First-principles data

ScCo3B2 [P6/mmm] was studied in LDA, where its average volume per atom equals 10 Å3/atom. Experiment gives it a volume of 10.23 Å³/atom (diffraction).
BeAg2I3Br [Cm] was studied in SevenNet-l3i5 (machine-learned potential), where its formation energy per atom equals -0.6 eV/atom.
HfSnO4 [P-421m] was studied in r²SCAN, where its a-axis length equals 4.799 Å, its lattice constant c equals 6.438 Å, its ρ equals 8.091 g/cc and its mean distance to the closest neighbouring atom equals 2.068 Å.
Within SevenNet-l3i5 (machine-learned potential), ScPd2Si2 [I4/mmm] (remark: without LO-TO splitting) is found to have a maximum zone-center phonon frequency (no LO-TO splitting) of 501 cm-1.
Within LDA, MgLaNi2Ge2 [P-3m1] (on the lattice of MgLaNi2Si2) is found to have an average DOS within approximately ±0.2 eV of the Fermi level of 0.613 states/eV per atom.
AuTeH [P-1] was studied in r2SCAN+D3(BJ), where its formation energy per atom equals 0.0 eV/atom.
Within PBEsol, MoSiB4 [Immm] is found to have a bulk modulus K of 245 GPa.
Within PBEsol, Ba4Se3Te [I4/mmm] is found to have a bulk modulus K of 38 GPa.
Within PBEsol, In4AlP5 [R3m] is found to have a bulk modulus K of 70 GPa.
Within r²SCAN, CuAgSn [R-3m] is found to have an intrinsic resistivity at 300 K of 10 uOhm cm.
Within PBEsol, Mg2Lu3In [P-3m1] is found to have an average DOS within approximately ±0.4 eV of the Fermi level of 0.778 states/eV per atom, a shear modulus (VRH average) of 29.94 GPa, a Hill-averaged Young's modulus of 76.05 GPa, an elastic stiffness constant C11 of 117.8 GPa, an elastic stiffness constant C12 of 33.08 GPa and an elastic stiffness constant C13 of 15.26 GPa.
Fe5Sn [Cmmm] (on the lattice of Fe5Ge) was studied in r²SCAN, where its lowest zone-center optical phonon frequency (negative if imaginary) equals 123.6 cm-1.
Within optB88-vdW, Al2TeSBr2 [P-1] is found to have a shear modulus (VRH average) of 8.23 GPa, a Hill-averaged Young's modulus of 20.92 GPa, an ω_max(Γ) of the simulation cell of 470.2 cm-1 and a ν (Hill average) of 0.271.
Within HSEsol, Zr4AuZn3 [P4/mmm] is found to have a theoretical E_gap of 0.0 eV.
RhCuAl6 [P4/mmm] was studied in HISS+SOC, where its average DOS within approximately ±0.2 eV of the Fermi level equals 0.319 states/eV per atom.
Within HSE06, double perovskite Ba2LuSbO6 is found to have a theoretical E_g^dir of 5.359 eV.
Ca4H5F3 [P-43m] was studied in r²SCAN, where its bulk modulus K equals 61 GPa.
LaSc2Zn [P4mm] was studied in HSE06 (remark: without LO-TO splitting), where its maximum zone-center phonon frequency (no LO-TO splitting) equals 198 cm-1.
NaLi2AgI4 [I-42m] was studied in r²SCAN, where its a-axis length equals 6.626 Å, its lattice constant c equals 13.21 Å, its ρ equals 3.737 g/cc and its mean distance to the closest neighbouring atom equals 2.831 Å.
Within SevenNet-0 (machine-learned potential), RbCdAsF6 [P312] is found to have a formation energy per atom of -2.2 eV/atom.
Within PET-OMAD-S (machine-learned potential), Cs2MgI2Br2 [I4/mmm] is found to have an average volume per atom of 39 Å3/atom.
Sc2RhZn [Fm-3m] was studied in BLYP, where its average DOS within approximately ±0.2 eV of the Fermi level equals 0.636 states/eV per atom and its mean carrier speed at the Fermi energy equals 5.074 10⁵ m/s.
Ti6Al2C [Fm-3m] was studied in WC, where its average DOS within approximately ±0.2 eV of the Fermi level equals 1.429 states/eV per atom, its spin polarisation near the Fermi level equals -17.12 % and its largest atomic spin magnetic moment equals 0.132 μB.
Al5As4Sb [I-4m2] was studied in r2SCAN+D3(BJ)-ATM (remark: doubtful), where its CBM effective mass equals 0.35 m0.
Within PBEsol, AgGaGeSe4 [I-4] is found to have a bulk modulus K of 36 GPa.
Within r²SCAN, Ag2MgGeSe2Te2 [C2] (on the lattice of Ag2CdGeSe2Te2) (remark: without LO-TO splitting) is found to have a maximum zone-center phonon frequency (no LO-TO splitting) of 267 cm-1.
Within LDA, Ca2LaGaN [P4/mmm] (remark: doubtful: it includes the strain energy of another functional's geometry) is found to have a formation energy per atom of -0.9 eV/atom.
ZnY2ScN [P4/mmm] was studied in TM, where its average DOS within approximately ±0.4 eV of the Fermi level equals 0.622 states/eV per atom.
Cs2MoBr5 [P4/mmm] was studied in HISS (remark: not the ground state), where its elastic stiffness constant C44 equals 5.00 GPa, its largest atomic spin magnetic moment equals 2.452 μB, its ν (Hill average) equals 0.251, its longitudinal sound speed in the polycrystalline material equals 2.223 km/s, its shear sound speed (polycrystalline) equals 1.283 km/s and its Θ_D (elastic) equals 123.9 K.
Within PBEsol+U, Cu2HgSiSe4 [I-42m] is found to have an average volume per atom of 22 Å3/atom.
ScI3 [R-3] (+3% biaxial strain in the (0001) plane, other dimensions held) was studied in LDA (remark: without LO-TO splitting), where its maximum zone-center phonon frequency (no LO-TO splitting) equals 254 cm-1.
MoCoAl5 [P4/mmm] was studied in HSE06, where its average DOS within approximately ±0.2 eV of the Fermi level equals 0.346 states/eV per atom, its spin polarisation near the Fermi level equals 0.75 % and its largest atomic spin magnetic moment equals 1.056 μB.